Calculated properties

Formula & Symmetry & Case & Theory & Result & measured \\
\hline
Pt2SSe3 & P3m1 & - & r²SCAN+rVV10 & lattice parameter a 3.686 Å; cell length c 10.54 Å & - \\
BaLaTi$_2$O$_6$ & P4/mmm & - & r²SCAN & lattice parameter a 3.975 Å; cell length c 7.907 Å; ρ$_{calc}$ 6.221 g/cm³; mean nearest-neighbour (NN) spacing 2.134 Å; mean nearest-neighbour (NN) distance of barium for a coordination number of 12 2.871 Å & - \\
Zr$_3$GeO$_8$ & I$\bar{4}$2m & germanium-site copper, 1/4 substitution & HSE & lattice parameter a 5.004 Å; cell length c 10.46 Å; average of the 4 shortest interatomic distances from the doping site 1.838 Å; ΔV$_{atom}$/V$_{atom}$ 0.233 % & - \\
EuAg$_4$In$_8$ & C2/m & - & GGA-PBEsol & lattice parameter a 11.49 Å; lattice constant b 9.860 Å; cell length c 5.838 Å & - \\
L21 MnFe$_2$Si & - & iron-site zinc, 1/16 substitution & GGA-PBEsol & lattice parameter a 5.542 Å; average of the 8 shortest interatomic distances from the doping site 2.438 Å; ΔV$_{atom}$/V$_{atom}$ 1.196 % & - \\
Pt5NiAs & Pmmm & Zn substituting for As, 1 in 4 & GGA-PBEsol & lattice parameter a 3.850 Å; lattice constant b 3.844 Å; cell length c 7.163 Å; average of the 8 shortest interatomic distances from the doping site 2.543 Å; ΔV$_{atom}$/V$_{atom}$ -0.269 % & - \\
YHfSb & - & (100)-oriented slab, ~8 Å thick, indexed on the ordered crystal's axes & GGA-PBEsol & lattice parameter a 4.235 Å; lattice constant b 8.101 Å; mean nearest-neighbour (NN) spacing 3.014 Å; thickness between the outermost atoms 6.613 Å & - \\
rock-salt NbC & Fm-3m & Al substituting for Nb, 1 in 27 & r²SCAN & lattice parameter a 4.474 Å; average of the 6 shortest interatomic distances from the doping site 2.187 Å; ΔV$_{atom}$/V$_{atom}$ -0.511 % & - \\
InMn2GaO6 & R3 & Pb substituting for Ga, 1 in 4 & r²SCAN & lattice parameter a 5.211 Å; cell length c 13.80 Å; average of the 6 shortest interatomic distances from the doping site 2.433 Å; ΔV$_{atom}$/V$_{atom}$ 1.689 % & - \\
LaRhSn2 & C2/m & Ba substituting for La (14-fold site), 1 in 8 & r²SCAN & lattice parameter a 17.92 Å; lattice constant b 9.715 Å; cell length c 4.723 Å; average of the 14 shortest interatomic distances from the doping site 3.647 Å; ΔV$_{atom}$/V$_{atom}$ 1.254 % & - \\
Ti$_4$AlN$_2$O & Amm2 & - & r²SCAN & lattice parameter a 11.84 Å; lattice constant b 2.983 Å; cell length c 5.171 Å; ρ$_{calc}$ 4.774 g/cm³; mean nearest-neighbour (NN) spacing 2.178 Å; mean nearest-neighbour (NN) distance of nitrogen for a coordination number of 6 2.062 Å & - \\
Pb$_8$Se$_5$Te$_3$ & P2/m & - & GGA-PBEsol & lattice parameter a 7.629 Å; lattice constant b 4.406 Å; cell length c 14.61 Å & - \\
PtPd$_3$Te$_8$ & P$\bar{3}$m1 & tellurium-site sulfur (site 4 of 4), 12.5% S substitution & r²SCAN & lattice parameter a 4.008 Å; cell length c 20.83 Å; average of the 3 shortest interatomic distances from the doping site 2.566 Å; ΔV$_{atom}$/V$_{atom}$ -3.974 % & - \\
RbMg$_4$Sb$_3$ & R$\bar{3}$m & - & r²SCAN & lattice parameter a 4.740 Å; cell length c 38.86 Å & - \\
Tl$_2$PbZrS$_4$ & C2/c & - & r²SCAN & lattice parameter a 15.55 Å; lattice constant b 8.273 Å; cell length c 6.828 Å; β (conventional cell) 108.9 degrees & a = 15.455, b = 8.214, c = 6.751 Å (on the paper's own axes) \\
cubic perovskite CsCdF3 & Pm-3m & Hg substituting for Cd, 1 in 7 & r²SCAN & lattice parameter a 4.503 Å; average of the 6 shortest interatomic distances from the doping site 2.307 Å; ΔV$_{atom}$/V$_{atom}$ 1.029 % & - \\
YPt$_2$Cu & I4/mmm & yttrium-site tantalum, 1/8 substitution & r²SCAN & lattice parameter a 4.116 Å; cell length c 7.868 Å; average of the 12 shortest interatomic distances from the doping site 2.773 Å; ΔV$_{atom}$/V$_{atom}$ -1.566 % & - \\
Hg$_3$Zn$_5$S$_8$ & Pm & - & r²SCAN & lattice parameter a 6.892 Å; lattice constant b 3.916 Å; cell length c 12.93 Å & - \\
BaLa$_2$Mn$_2$O$_7$ & I4/mmm & - & r²SCAN & lattice parameter a 3.935 Å; cell length c 20.63 Å & - \\
RhPtAg & P4/nmm & - & r²SCAN & lattice parameter a 2.759 Å; cell length c 12.07 Å & - \\
Hf$_3$Ti$_3$Al$_2$ & Pmm2 & - & r²SCAN & lattice parameter a 4.800 Å; lattice constant b 5.821 Å; cell length c 5.315 Å; ρ$_{calc}$ 8.197 g/cm³; mean nearest-neighbour (NN) spacing 2.874 Å; mean nearest-neighbour (NN) distance of aluminum for a coordination number of 12 2.964 Å & - \\
Ti$_2$Ni & Fd$\bar{3}$m & titanium-site bismuth (14-fold site), 1/16 substitution & r²SCAN & lattice parameter a 11.29 Å; average of the 14 shortest interatomic distances from the doping site 2.945 Å; ΔV$_{atom}$/V$_{atom}$ 1.356 % & - \\
Ir$_4$Al & I4/m & - & r²SCAN & lattice parameter a 6.042 Å; cell length c 3.861 Å; ρ$_{calc}$ 18.75 g/cm³; mean nearest-neighbour (NN) spacing 2.670 Å; minimum nearest-neighbour distance 2.668 Å & - \\
V$_3$Co & Pm$\bar{3}$n & vanadium-site tungsten, 1/24 substitution & r²SCAN & lattice parameter a 4.628 Å; average of the 14 shortest interatomic distances from the doping site 2.709 Å; ΔV$_{atom}$/V$_{atom}$ 0.828 % & - \\
NbSi4C5 & I-4m2 & - & r²SCAN & lattice parameter a 3.124 Å; cell length c 22.81 Å & - \\
rock-salt TiN & Fm-3m & La substituting for Ti, 1 in 27 & r²SCAN & lattice parameter a 4.280 Å; average of the 6 shortest interatomic distances from the doping site 2.341 Å; ΔV$_{atom}$/V$_{atom}$ 3.409 % & - \\
2H-MoTe$_2$ & - & molybdenum-site arsenic, 1/8 substitution & r²SCAN+rVV10 & lattice parameter a 3.603 Å; cell length c 14.07 Å; average of the 6 shortest interatomic distances from the doping site 2.731 Å; ΔV$_{atom}$/V$_{atom}$ 1.985 % & - \\
AlB2 & P6/mmm & Zr substituting for Al, 1 in 18 & r²SCAN & lattice parameter a 2.995 Å; cell length c 3.322 Å; average of the 12 shortest interatomic distances from the doping site 2.473 Å; ΔV$_{atom}$/V$_{atom}$ 1.765 % & - \\
Sc4Ir3 & R-3m & - & r²SCAN & lattice parameter a 4.518 Å; cell length c 22.08 Å; ρ$_{calc}$ 9.654 g/cm³; mean nearest-neighbour (NN) spacing 2.747 Å; minimum nearest-neighbour distance 2.738 Å & - \\
Hf$_2$Ti$_6$C$_5$ & Cm & - & r²SCAN & lattice parameter a 10.78 Å; lattice constant b 6.206 Å; cell length c 6.174 Å & - \\
TbAgCu$_4$ & F$\bar{4}$3m & silver-site zinc, 1/4 substitution & GGA-PBEsol & lattice parameter a 7.016 Å; average of the 16 shortest interatomic distances from the doping site 2.931 Å; ΔV$_{atom}$/V$_{atom}$ -0.402 % & - \\
FrRb$_4$H$_5$ & Immm & hydrogen-site oxygen (site 1 of 3), 1/15 substitution & HSE & lattice parameter a 4.328 Å; lattice constant b 6.060 Å; cell length c 21.71 Å; average of the 6 shortest interatomic distances from the doping site 3.017 Å; ΔV$_{atom}$/V$_{atom}$ -1.518 % & - \\